DFT results

AlPd8Fe2 (C2/m)
functional: r²SCAN
net spin moment: 0.75 μ_B/atom

MnMg2I6 (P-31m), ultrathin sheet, number of layers: 2
functional: SCAN+rVV10
net spin moment: 0.56 μ_B/atom

CdCoMnSi (P4mm), (110) face, 5.8 Å thick
functional: PBEsol
net spin moment: 0.85 μ_B/atom

PdPt2Fe3 (P2/m)
functional: r²SCAN
net spin moment: 1.74 μ_B/atom

Ru6Mo, (001) slab, approximately 12 Å thick, {210} in cubic notation, with cobalt replacing the outermost ruthenium
functional: r²SCAN
net spin moment: 0.25 μ_B/atom

Ni3Pt4Co2 (C2/m)
functional: HSE06
net spin moment: 0.99 μ_B/atom

FeLuNO (P4/mmm), (110) face, 4.6 Å thick
functional: PBEsol
net spin moment: 0.98 μ_B/atom

inverse Heusler CoFe2Si (F-43m)
functional: optB88-vdW
net spin moment: 1.23 μ_B/atom
lab value: saturation moment per atom = 1.248 μB (inverse Heusler Xa (Hg2CuTi type))

Co2Cu5 (Immm), (100) surface, 3.7 Å film
functional: MS0
net spin moment: 0.56 μ_B/atom

beta-uranium disilicide (P6/mmm), (11-20) face, 4.0 Å thick
functional: r²SCAN
net spin moment: 0.73 μ_B/atom

GaFeRuHf (F-43m), (110) face, 8.6 Å thick
functional: HISS
net spin moment: 0.40 μ_B/atom

Ni3PtCo2 (Amm2)
functional: PBEsol
net spin moment: 0.98 μ_B/atom